First-principles data

r2SCAN run on ZrPtCu2 [P4/mmm] finished: formation energy from the elements = -0.32 eV/atom
r2SCAN run on WN2 [P-6m2], -2.4% biaxial strain in the (10-10) plane finished: c = 3.800 Å, theoretical density = 12.72 g/cm3, nearest-neighbor distance averaged over all atoms = 1.610 Å, shortest W nearest-neighbour distance = 2.053 Å, largest W–ligand distance in the first coordination shell = 2.084 Å, (10-10) out-of-plane strain = 1.671 % [experiment: unstrained WN2 (hexagonal): density = 7700 kg/m³]
LDA run on MgGa2SnO6 [P-3m1] (remark: doubtful: it includes the strain energy of another functional's geometry) finished: formation energy from the elements = -2.16 eV/atom
PET-MAD-S 1.6 (machine-learned potential) run on Si2TeS3 [C2] finished: formation energy from the elements = -0.58 eV/atom
HSE06 run on Ba3SrTa2O9 [P-3m1] finished: computed smallest direct gap = 5.125 eV
DD-r2SCANH run on Mg7S2Se3Te2 [R3m], +2% biaxial strain in the (0001) plane, other dimensions held finished: computed VBM–CBM gap = 3.00 eV
r2SCAN+D3(BJ)-ATM run on MgScInGa [Pmmm] finished: volume = 19.6 Å³/atom
GFN1-xTB (tight binding) run on SiGe7 [P-4m2], at 4 GPa finished: volume = 22.9 Å³/atom
r2SCAN run on BaSrCdB2O6 [Cm] finished: volume = 13.0 Å³/atom
r2SCAN+SOC run on ZrVB4 [Immm] finished: DOS within ~0.2 eV of E_F = 0.380 states/eV per atom
rVV10 run on ZrP2O6F2 [P-3m1], +1% biaxial strain in the (0001) plane finished: volume = 13.9 Å³/atom
PBEsol run on InPS3Se [P1], +3% uniaxial strain along [001] (remark: without LO-TO splitting) finished: top zone-centre optical mode = 533 1/cm
r2SCAN-L run on rutile GeO2 [P42/mnm], +2% uniaxial strain along [110] finished: computed VBM–CBM gap = 1.70 eV [experiment: unstrained GeO2 (rutile, P42/mnm): band gap = 4.6 eV (single crystal, spectroscopic ellipsometry)]
PET-OMAD-S+D3(BJ) (machine-learned potential) run on Ga2SeS [R3m], -1% biaxial strain in the (0001) plane finished: volume = 21.1 Å³/atom
MACE-MPA-0 (machine-learned potential) run on CaCuCN [P4/nmm] finished: formation energy from the elements = -0.42 eV/atom
HISS run on thortveitite-type Ca2As2O7 finished: computed VBM–CBM gap = 6.79 eV
HSE06 run on Mg3ZnO4 [Pmmm], -3% uniaxial strain along [010], other dimensions held finished: computed VBM–CBM gap = 5.01 eV
MS-B86bl run on Ti2MoSn [P4/mmm] finished: volume = 17.2 Å³/atom
rMS-RPBEl run on BaPbTe2 [R-3m] (remark: doubtful) finished: directional harmonic mean hole mass ⟨1/m_h*⟩⁻¹ = 0.447 m_e
r2SCAN run on SrCa3Zn2 [P4/mmm] finished: formation energy from the elements = -0.14 eV/atom
LAK run on YNiHgSi2 [I-4m2] finished: volume = 17.8 Å³/atom
r2SCAN+D3(BJ) run on Sb3ScSe2S2Te2 [Cm] finished: theoretical density = 5.411 g/cm3, nearest-neighbor distance averaged over all atoms = 2.730 Å, cell parameter a = 19.55 Å, length of lattice vector b = 3.988 Å, c = 7.030 Å, conventional unit cell angle β = 96.36 degrees
r2SCAN run on WC-type NbN [P-6m2], -2% biaxial strain in the (10-10) plane finished: DOS within ~0.2 eV of E_F = 0.092 states/eV per atom, direction-averaged ω_p = 1.733 eV, ⟨ρλ⟩ (orientational average) = 63.24 10⁻¹⁶ Ω m², elastic strain energy = 20.98 meV per atom, mean in-plane stress σ_∥ (positive = tensile) = -16.03 GPa [experiment: NbN (Fm-3m): plasma energy = 10.6 eV (film, ellipsometry)]
HSE06 run on YBiO4 [P2/c] finished: computed smallest direct gap = 2.224 eV, directional harmonic mean hole mass ⟨1/m_h*⟩⁻¹ = 2.445 m_e
SevenNet-l3i5 (machine-learned potential) run on LaSbO4 [I41/a] finished: C44 = 26.51 GPa, polycrystalline Poisson's ratio ν (Hill average) = 0.399, longitudinal acoustic velocity (polycrystalline average) = 4.855 km s⁻¹, S-wave velocity of the polycrystalline material = 1.990 km s⁻¹, Debye temperature from elastic constants = 274.4 K
r2SCAN run on NaAuZn2Sn [I4mm] finished: lowest zone-centre optic mode frequency (negative when imaginary) = 64.54 1/cm
HSE06 run on TiNbSn2As2 [P4mm] finished: formation energy from the elements = -0.24 eV/atom
HSE06 run on Cd2SnSe2S2 [Fmm2] finished: computed VBM–CBM gap = 2.27 eV
PET-MAD-S 1.6+D3(BJ) (machine-learned potential) run on Li4NI [P4/nmm] finished: volume = 19.7 Å³/atom
r2SCAN+SOC run on KCaBiI6 [P312] finished: computed VBM–CBM gap = 2.04 eV
PBEsol run on K2CdZrO4 [I-4] finished: G_Hill = 11.45 GPa, Hill-averaged Young's modulus = 31.26 GPa, C11 = 90.50 GPa, C12 = 36.99 GPa, C13 = 41.14 GPa
LDA+U run on SrGdO4 [Cm] (remark: doubtful: the cells may be in different spin or electronic states, so their differences needn't come from the stated change) finished: magnetization M = 1.00 μ_B/atom